First-principles data

Crystal  Space group  System  Functional  Remark  Highest Γ-point phonon frequency [cm⁻¹]  lab value
In2SiF6  Fm-3m  -  DFT (PBEsol)  without LO-TO splitting  694  -
WZ gallium arsenide  -  ε_biax = +2.4% in the (0001) plane  DFT-LDA  without LO-TO splitting  265  GaAs (P63mc): highest zone-centre phonon = 267 cm⁻¹ (nanostructure, Raman scattering at room temperature)
WNbCO  P3m1  -  DFT (PBE)  without LO-TO splitting  751  -
WNbSi4  Amm2  -  PET-OMat-S (machine-learned potential)  without LO-TO splitting  375  -
NaLiNbSe2  P3m1  -  PBE+D3(BJ)  without LO-TO splitting  280  -
B4N3P  P-43m  -  DFT (PBEsol)  without LO-TO splitting  1161  -
IrScKO4  I4mm  -  SevenNet-l3i5 (machine-learned potential)  without LO-TO splitting  682  -
Al3CuPt  P3m1  ε_biax = +1% in the (0001) plane  DFT (r2SCAN)  without LO-TO splitting  378  -
Ga4Te2SeS  P3m1  (0001) biaxial strain, ε_∥ = +2.4%, ε_⊥ = 0  PBE+D3(BJ)  without LO-TO splitting  285  -
SiGe  Pmma  under uniaxial strain of -2.4% in the [001] direction  DFT (PBEsol)  without LO-TO splitting  486  Si0.5Ge0.5 (diamond-type random alloy, Fd-3m): highest zone-centre phonon = 490 cm⁻¹ (film, 300 K, Raman scattering)
InGaNSb  P3m1  -  DFT (PBE)  without LO-TO splitting  644  -
Ta2LiKO6  R3m  -  DFT (PBE)  without LO-TO splitting  920  -
B2 NiAl  Pm-3m  (111) biaxial strain, ε_∥ = +4.5%, ε_⊥ = 0  DFT (PBE)  without LO-TO splitting  279  -
TlAlPAs  Pmm2  -  DFT-LDA  without LO-TO splitting  407  -
Ti2W2Si3Ge  Pm  -  PET-OMat-S (machine-learned potential)  without LO-TO splitting  408  -
In3GaAl2As6  P3m1  -  PET-OMAD-S (machine-learned potential)  without LO-TO splitting  353  -
Li2ClI  R-3m  ε_biax = -2.4% in the (10-10) plane  DFT-LDA  without LO-TO splitting  365  -
zirconium dialuminide  Fd-3m  -  DFT (PBEsol)  doubtful: differences from other cells or methods may come from unequal k-meshes, smearings or other settings; without LO-TO splitting  484  -
GeSi7  Pmm2  shear strain of +3% between the [100] and [010] directions  DFT-LDA  without LO-TO splitting  513  -
Ni5CoMn2  Pmmm  -  MEAM (force field)  without LO-TO splitting  310  -
AlGaAs2  P3m1  -  PBE+D3(BJ)  without LO-TO splitting  359  -
Ba3C  P63/mcm  -  MACE-MPA-0 (machine-learned potential)  without LO-TO splitting  323  -
PtMg2Li  Fm-3m  -  DFT-LDA  without LO-TO splitting  372  -
TiZr2SiO8  Cmm2  -  MACE-MPA-0 (machine-learned potential)  without LO-TO splitting  787  -
tungsten disulfide  P63/mmc  +2% axial strain along [11-20] at fixed cross-section  PET-OMAD-S+D3(BJ) (machine-learned potential)  without LO-TO splitting  434  unstrained WS2 (P63/mmc): highest zone-centre phonon = 438.3 cm⁻¹ (powder, 300 K, infrared reflectance)
lithium hydride  Fm-3m  ε_biax = +2% in the (001) plane  DFT (PBEsol)  without LO-TO splitting  672  unstrained LiH (Fm-3m): highest zone-centre phonon = 592 cm⁻¹ (zone-centre TO phonon)
ZrSSe  -  sheet, +3% biaxial strain in its plane  PET-OMat-S (machine-learned potential)  without LO-TO splitting  289  -
GaCaLi  P-6m2  -  PET-OMat-S (machine-learned potential)  without LO-TO splitting  323  -
ZnCdTe2  R3m  at p = 1 GPa  bond-order (force field)  without LO-TO splitting  231  -
Al3PAs2  P3m1  at 1 GPa  DFT (PBEsol)  without LO-TO splitting  432  -
indium nitride  -  ε_biax = -1.5% in the (11-20) plane  DFT (PBEsol)  without LO-TO splitting  570  InN (F-43m): highest zone-centre phonon = 457 cm⁻¹ (film, Raman scattering)
fluorite cadmium fluoride  -  under uniaxial strain of -4.5% in the [110] direction  DFT (PBEsol)  without LO-TO splitting  314  unstrained CdF2 (Fm-3m): highest zone-centre phonon = 315 cm⁻¹ (300 K, Raman scattering)